SnGe2O6 (space group C222) by SevenNet-l3i5 (machine-learned potential) → cell volume per atom 19 Å³ per atom
Ba2HfZrP4 (space group P4mm), +2% biaxial strain in the (001) plane by PBEsol → cell volume per atom 28 Å³ per atom
fcc Co, +0.5% biaxial strain in the (110) plane by MACE-MPA-0 (machine-learned potential) → cell volume per atom 11 Å³ per atom; vs observed: unstrained Co (Fm-3m): volume = 11.13 Å³/atom (diffraction)
AlB3N4 (space group #160), at 1.5 GPa by MACE-MPA-0 (machine-learned potential) → cell volume per atom 7 Å³ per atom